crystal optics for second-harmonic generation (r2SCAN's bands, shifted to HSE06's gap) gives K2AgPS4 (I-4) (wavelength: 1064) a birefringence Δn at 1064 nm of 0.098 and a shortest phase-matching SHG output wavelength of 472 nm.

PBEsol predicts that SrIn₂Pb₂ (I4/mmm) has a magnetic moment per atom of 0.00 μB/atom.

r2SCAN gives Ra₈TiSn₃O₁₆ (Immm) (no spin) a V/N of 17.1 Å3/atom.

r2SCAN predicts that NaAcGeSe₄ (P2₁) has a magnetic moment per atom of 0.00 μB/atom.

the Bethe-Salpeter equation (on r2SCAN's bands) gives ScSn₂TaO₆ (R3) a lowest singlet exciton binding energy from the Bethe–Salpeter equation of 0.307 eV, an energy offset ΔE of the lowest optically bright exciton from the lowest singlet state of 0.000 meV, an offset above S1 of the lowest singlet exciton that is not optically dark of 0.000 meV, a total oscillator strength f_tot of the first bright exciton of 1.33 per nm³ and a lowest bright exciton oscillator strength for optimally polarised light of 2.0 per nm³.

r2SCAN+rVV10 gives Na₂Hg₃PbBi₄ (P4/mmm) a V/N of 27.7 Å3/atom.

r2SCAN, from the optical spectrum predicts that CaMgIn (Pnma) has a plasma frequency of the conduction electrons of 3.48 eV.

PBE gives Pd₅Ga₃ (Cmmm) a magnetic moment per atom of 0.00 μB/atom.

HSE06 predicts that Cs2TeS2 (Cmc21) has a theoretical Eg^dir of 2.10 eV and a theoretical energy gap including spin-orbit interaction of 2.06 eV.

HSE06 predicts that CdGeO3 (P-31c) has a V/N of 11.4 Å3/atom. As measured, CdGeO3 (C2/c) has a volume of 12.98 Å³/atom (diffraction).

r2SCAN gives KAu₅ (P6/mmm) an α_sol (flat surface) of 41 %, a Q_LSP (−ε′/ε″) at 555 nm of 0.00, an optical reflectance for 555 nm light of 49 %, a visible light transmittance of a film 10 nm thick of 33 % and a ΔR between polarizations at 555 nm of 44 points.

linear response in PBEsol predicts that Li5Sr (P6/mmm) has an electron-phonon coupling strength of 0.30.

r2SCAN predicts that PtGaAl (P4₂/mmc) has an α_sol (flat surface) of 20 %, a Q_LSP (−ε′/ε″) at 532 nm of 2.75, an optical reflectance for 532 nm light of 81 % and a visible light transmittance of a film 10 nm thick of 54 %.

r2SCAN gives OsSbS (P2₁/c) a ΔEf of -0.33 eV per atom.

r2SCAN predicts that AlTi₄N₃ MAX phase has an rms Fermi velocity of 2.99 10⁵ m/s and an ωp,mid/ωp,min of 1.0.

r2SCAN gives Pt₃CdAl₂ (P6/mmm) a magnetic moment per atom of 0.00 μB/atom.